When MoVSi (Pnma) is calculated with HSEsol+SOC, the density of states within about 0.4 eV of the Fermi level is 0.480 states/eV per atom. When GaInPAs (Cm) (+2% uniaxial strain along [001]) is calculated with LDA (remark: doubtful: the gap is so narrow that the bands may be crossed or inverted), the calculated band gap is 0.02 eV. When Ti2NbSiGe5 (C2) (at 2 GPa) is calculated with PBEsol, the density of states within about 0.2 eV of the Fermi level is 0.327 states/eV per atom. We ran r2SCAN+D3(BJ) on ReV2S6 (Cm) (-1.5% uniaxial strain along [010]) and found that its longest distance from V to its first shell of neighbours is 2.341 Å and its mean transverse strain is 0.333 %. We ran PET-OMat-S (machine-learned potential) on Ga5Al3Sb5As3 (Pm) and found that its lowest optical phonon at the zone centre (negative if imaginary) is 34.62 cm⁻¹. We ran HSE06 on WTa3Te8 (P-6m2) (at 4 GPa) and found that its calculated band gap is 0.00 eV. We ran HSE06+D3 on Cl (Pbca) and found that its longest distance from Cl to its first shell of neighbours is 1.970 Å. When FeAu (R-3m) (spins alternating (10-11) planes) is calculated with r2SCAN, the volume is 15.6 Å³/atom. When GaNiSi2O6 (R3) (R3 order with 46% unlike pairs) is calculated with PBEsol, the density of states within about 0.4 eV of the Fermi level is 0.298 states/eV per atom, the spin polarisation near the Fermi level is -88.61 % and the largest spin moment on one atom is 1.039 μB. We ran r2SCAN on MgCu2SiS4 (Pmn21) (-0.75% biaxial strain in the (100) plane) and found that its volume is 18.4 Å³/atom. In the lab, unstrained MgCu2SiS4 (Pmn21) shows a volume of 18.83 Å³/atom (293 K, diffraction). When CoTi (P4/mmm) (on the lattice of TiIr) is calculated with r2SCAN-L, the calculated band gap is 0.00 eV. Experimentally, unstrained CoTi (Pm-3m) has a band gap of 0 eV (a metal, no gap). We ran SCC-DFTB+LJ (tight binding) on C8H6S2 (P21/c) (-0.75% uniaxial strain along [001]) and found that its mean electron mass is 7.59 m_e. When Sn4Au4SrBa (P4mm) is calculated with BLYP (remark: doubtful: the k-mesh, or the interpolation on it, may be too coarse), the density of states within about 0.2 eV of the Fermi level is 0.470 states/eV per atom. When Zr4AlCdC2 (P-6m2) is calculated with WC, the density of states within about 0.2 eV of the Fermi level is 0.593 states/eV per atom. When CdB2O4 (I4/m) (-3.6% uniaxial strain along [001]) is calculated with TASK, the mean electron mass is 0.71 m_e. We ran PET-OMat-S (machine-learned potential) on AlW2V3 (P4/mmm) (remark: without LO-TO splitting) and found that its top optical phonon is 333 cm-1. We ran PBE0-1/3 on Ga3Se2S (P3m1) (at 4 GPa) and found that its calculated smallest direct gap is 3.170 eV. When NiCoTi2Si2 (R3m) is calculated with RPA@r2SCAN, the energy of formation is -0.27 eV/atom. We ran rev-vdW-DF2 on TiWSSe3 (C2/m) (at 0.5 GPa) and found that its volume is 20.3 Å³/atom. We ran SevenNet-l3i5 (machine-learned potential) on Pt3RhIrLa (Imma) and found that its shear modulus (Hill average) is 66.11 GPa, its Young's modulus (Hill average) is 177.3 GPa, its Poisson's ratio (Hill average) is 0.341, its longitudinal speed of sound in a polycrystal is 4.258 km/s, its transverse speed of sound in a polycrystal is 2.092 km/s and its elastic Debye temperature is 263.6 K. When NiLi2O2 (P-3m1) (spins up-up-down) is calculated with HSE06, the net moment is 0.13 μB/atom. We ran rev-vdW-DF2 on RbH2I (Pmmn) and found that its calculated smallest direct gap is 4.364 eV. When Co4LuNaO8 (F-43m) is calculated with r2SCAN, the density is 6.448 g/cm³, the mean distance to the nearest neighbour is 1.946 Å, the lattice constant a is 8.333 Å and the mean distance from the Lu site to its 4 nearest neighbours is 2.071 Å. We ran SevenNet-l3i5 (machine-learned potential) on BaCu2Ge (P63/mmc) and found that its lowest optical phonon at the zone centre (negative if imaginary) is 19.62 cm⁻¹. When Ti2CrN3 (I4/mmm) (-0.75% biaxial strain in the (001) plane) is calculated with MACE-MPA-0 (machine-learned potential), the energy relative to the unstrained cell is 2.036 meV/atom and the mean in-plane stress, positive in tension is -4.888 GPa. We ran r2SCAN+D3(BJ) on NbS2 (P63/mmc) (-3% uniaxial strain along [11-20]) and found that its mean transverse strain is 0.637 %. When Pb2V6O (P-3m1) is calculated with r2SCAN (remark: doubtful: it includes the strain energy of another functional's geometry), the energy of formation is -0.34 eV/atom. When Zr4Co3NiSi4 (Pm) (+0.75% shear strain between [010] and [001]) is calculated with r2SCAN, the density of states within about 0.4 eV of the Fermi level is 0.651 states/eV per atom, the energy relative to the unstrained cell is 0.328 meV/atom and the shear stress is 0.958 GPa. When Sn2AuAgCe2 (P3m1) is calculated with PBEsol+SOC, the calculated band gap is 0.00 eV. We ran PET-OMat-S (machine-learned potential) on W3Ti2Si2C7 (R3m) (-1% uniaxial strain along [0001]) and found that its energy relative to the unstrained cell is 1.067 meV/atom and its uniaxial stress, positive in tension is -2.610 GPa. When CoMn2Si (F-43m) (on the lattice of Mn2CoZn) is calculated with SOGGA (remark: doubtful), the net moment is 0.75 μB/atom. When NiCoGeSi3 (R3m) is calculated with RPA@r2SCAN, the energy of formation is -0.23 eV/atom.